## rhombohedral Al₄B₆O₁₅ (R3)
DFT-r2SCAN results
cell volume per atom: 9.8 Å³ per atom

## tetragonal Na₂Lu₈Au₉ (I4/mmm)
r2SCAN+rVV10 results
cell volume per atom: 21.9 Å³ per atom

## tetragonal AcIrGaSn₂ (P4/nmm), treated as non-magnetic
DFT-r2SCAN results
cell volume per atom: 24.9 Å³ per atom

## kyanite (Al₂SiO₅)
DFT-r2SCAN results
cell volume per atom: 9.2 Å³ per atom
experiment: volume = 9.13 Å³/atom (diffraction)

## rhombohedral Mg₃Rh₈Tl₄Sn₃ (R3̄m)
DFT-r2SCAN results
cell volume per atom: 17.9 Å³ per atom

## rhombohedral CaNbN₂ (R3̄m)
DFT-r2SCAN results
cell volume per atom: 12.1 Å³ per atom

## tetragonal NaTlHgF₆ (I4mm)
DFT-r2SCAN results
cell volume per atom: 13.6 Å³ per atom

## tetragonal LuHSe (P4/nmm)
r2SCAN+rVV10 results
cell volume per atom: 15.6 Å³ per atom

## orthorhombic Ba₂LaRh₃Si₃ (Pmmn)
r2SCAN+rVV10 results
cell volume per atom: 25.9 Å³ per atom

## tetragonal ZrGaP (P4/nmm)
r2SCAN+rVV10 results
cell volume per atom: 17.6 Å³ per atom

## Cu3Au-type ScIr₃
DFT-r2SCAN results
cell volume per atom: 15.0 Å³ per atom

## tetragonal LaIrSi (I4₁md)
DFT-r2SCAN results
cell volume per atom: 21.8 Å³ per atom
experiment: LaIrSi (P213): volume = 21.47 Å³/atom (diffraction)

## SmNi4Sn (Cmmm)
DFT-r2SCAN results
cell volume per atom: 15.3 Å³ per atom

## trigonal ScGaSeS₂ (P3̄m1)
r2SCAN+rVV10 results
cell volume per atom: 23.0 Å³ per atom

## trigonal CaTbAl₄ (P3̄m1)
BEEF-vdW results
cell volume per atom: 20.8 Å³ per atom

## tetragonal HgBeGeS₄ (I4̄)
DFT-r2SCAN results
cell volume per atom: 21.0 Å³ per atom